Simulation summary

Within PET-MAD-S 1.6 (machine-learned potential), Sc3As2S (Immm, orthorhombic) (under 10 GPa) is found to have a cell volume per atom of 18 Å³ per atom.
Within PET-MAD-S 1.6 (machine-learned potential), Al3BP4 (R3m, rhombohedral) is found to have a cell volume per atom of 18 Å³ per atom.
B7N4P3 (I-4m2) (at 3 GPa) was studied in PBEsol, where its cell volume per atom equals 8 Å³ per atom.
ScBiV2O8 (I-4m2, tetragonal) was studied in SG4, where its cell volume per atom equals 13 Å³ per atom.
ordered Ga0.2Al0.8P (I-4, tetragonal) was studied in r2SCAN, where its cell volume per atom equals 21 Å³ per atom.
Within PBEsol, rock-salt cadmium sulfide (-1% strain applied along the [111] axis) is found to have a cell volume per atom of 20 Å³ per atom. Measurements on unstrained CdS (F-43m) find a volume of 24.81 Å³/atom (diffraction).
La2Ni3Ge (P-6m2, hexagonal) (biaxial ε_∥ = -1%, (0001) plane) was studied in HSE06, where its cell volume per atom equals 20 Å³ per atom.
Within WC, α-lithium oxide (biaxial ε_∥ = -4.5%, (110) plane) is found to have a cell volume per atom of 8 Å³ per atom. Experiment gives unstrained Li2O (Fm-3m) a volume of 8.23 Å³/atom (diffraction).
Within GFN1-xTB (tight binding), ordered Si0.3Ge0.7 (R3m, rhombohedral) is found to have a cell volume per atom of 24 Å³ per atom.
Within r2SCAN, Ga3Al2N2As3 (I-4m2, tetragonal) is found to have a cell volume per atom of 17 Å³ per atom.
Within HSE06+D3(BJ), 1T-silicon ditelluride (-1% strain applied along the [11-20] axis) is found to have a cell volume per atom of 25 Å³ per atom.
Ca2Sn3O8 (C2/m, monoclinic) was studied in MACE-MPA-0 (machine-learned potential), where its cell volume per atom equals 14 Å³ per atom.
CuSiBiS (R3m) was studied in r2SCAN, where its cell volume per atom equals 23 Å³ per atom.
potassium hexafluorobismuthate (P312, trigonal) was studied in r2SCAN (remark: doubtful: it relaxed to a cell whose proportions differ from the given one's by over 8%), where its cell volume per atom equals 19 Å³ per atom. Measurements on KBiF6 (P-4c2) find a volume of 17.33 Å³/atom (diffraction).
Within rVV10, BaMg2AuAg (Fmm2) is found to have a cell volume per atom of 26 Å³ per atom.
Within r2SCAN, CsLaS2 (R3m, rhombohedral) is found to have a cell volume per atom of 33 Å³ per atom.
Within PET-OMat-S (machine-learned potential), VCr7 (I4/mmm) is found to have a cell volume per atom of 12 Å³ per atom.
Within r2SCAN, Tl6WO12 (R-3, rhombohedral) is found to have a cell volume per atom of 14 Å³ per atom.
Within rigid-ion Morse (force field), zirconium germanate (Cmmm, orthorhombic) (biaxial ε_∥ = +0.75%, (001) plane) is found to have a cell volume per atom of 11 Å³ per atom. When unstrained ZrGeO4 (I41/a) is measured, the volume is 10.41 Å³/atom (diffraction).
Within r2SCAN, ordered BeCd0.25Zn0.75Se2 (P3m1, trigonal) is found to have a cell volume per atom of 21 Å³ per atom.
YPd (Cmcm, orthorhombic) was studied in PBEsol, where its cell volume per atom equals 22 Å³ per atom.
YZr3 (P63/mmc, hexagonal) was studied in HSE06, where its cell volume per atom equals 25 Å³ per atom.
TiRh2Al3 (P4/mmm, tetragonal) was studied in MS-PBEl, where its cell volume per atom equals 14 Å³ per atom.
ordered SrNiSi2.5Ge0.5 (Amm2, orthorhombic) was studied in PBEsol, where its cell volume per atom equals 17 Å³ per atom.